compound & symmetry & system & method & remark & calculated bandgap energy [eV] & lab value \\
\hline
strontium bismuth niobate (SrBi$_{2}$Nb$_{2}$O$_{9}$) & Cmc2$_{1}$, orthorhombic & geometry optimized with r2SCAN & QSGW & - & 4.8 & band gap 3.43 eV (powder, UV-visible absorption edge) \\
wurtzite gallium nitride & - & - & hybrid DFT (HSE06) & - & 3.2 & band gap 3.39 eV (wurtzite, 298 K) \\
epsilon-iron monosilicide & - & - & revTPSS & - & 0.2 & band gap 0.06 eV (cubic, approximate, below 100 K; gap closes at higher temperature) \\
KV$_{2}$O$_{4}$(IO$_{3}$)$_{3}$ & Ima2, orthorhombic & - & HSEsol & - & 2.7 & - \\
iodine monochloride (ICl) & P2$_{1}$/c, monoclinic & - & r2SCANh & - & 2.7 & - \\
EuF3 & Pnma & - & r2SCAN0 & - & 6.6 & - \\
spinel tin nitride & Fd-3m, cubic & geometry optimized with r2SCAN & G0W0@PBE & - & 1.4 & band gap 1.55 eV (γ, spinel) \\
monoclinic HfO2 & P21/c & on the r2SCAN structure & mBJ & - & 5.9 & band gap 5.8 eV (monoclinic) \\
Pr3Ga3Ge2O10S3 & P-62c & - & revPBE & 4f levels left out & 3.0 & - \\
langasite-type STGS & - & - & HSE06, corrected for spin-orbit coupling & - & 5.8 & - \\
cryolite-type potassium hexafluoroyttrate & P2$_{1}$/c, monoclinic & - & hybrid DFT (HSE06) & - & 8.6 & - \\
chalcopyrite lithium indium telluride & - & geometry: r2SCAN-rVV10 & an optimally tuned hybrid with spin-orbit coupling & - & 2.5 & band gap 1.46 eV (chalcopyrite) \\
alpha-tungsten hexachloride & - & - & B3LYP & it relaxed far from the starting structure & 3.5 & - \\
chalcopyrite silver aluminium selenide & I-42d, tetragonal & geometry optimized with r2SCAN & r2SCAN0 & - & 3.3 & band gap 2.7 eV (powder, diffuse reflectance) \\
Tl6SeI4 & P4/mnc & on the r2SCAN+rVV10 structure & PBEsol-1/2 & - & 2.6 & band gap 1.86 eV \\
orthorhombic PdSe2 & Pbca & - & rev-vdW-DF2 & - & 0.0 & band gap 0.4 eV (thermal gap) \\
rock salt calcium selenide & Fm-3m, cubic & geometry: r2SCAN-rVV10 & PBEsol-1/2 & - & 3.7 & band gap 3.85 eV (NaCl type, single crystal, 2 K, indirect, X conduction band to Gamma valence band) \\
cristobalite-type boron phosphate & - & geometry optimized with r2SCAN & mTASK & - & 11.0 & - \\
Sr(OH)2 & Pnma & - & B3LYP & - & 6.0 & - \\
Bi$_{4}$GeTe$_{7}$ & P-3m1, trigonal & geometry: r2SCAN-rVV10 & r2SCAN with spin-orbit coupling & - & 0.0 & band gap 0.21 eV (powder, temperature dependence of resistivity in the intrinsic region) \\
InPS4 & I-4 & on the r2SCAN structure & HISS & - & 4.0 & band gap 3.44 eV \\
nickel(II) oxide (NiO) & Fm-3m, cubic & r2SCAN+U relaxed structure & G0W0@r2SCAN with spin-orbit coupling & - & 3.7 & band gap 3.7 eV (rock salt) \\
barium copper sulfur fluoride (BaCuSF) & P4/nmm, tetragonal & - & r2SCAN0 & - & 3.7 & band gap 3.2 eV (P4/nmm, 298 K, bulk, undoped) \\
Sm2Ti2O5S2 & I4/mmm & - & RPBE & 4f levels left out & 0.9 & band gap 2.13 eV \\